DFT results

## laitakarite (Bi4Se3) (#166)
r2SCAN+rVV10 results
V/N: 31 Å³ per atom
experiment: volume 30.08 Å³/atom (diffraction)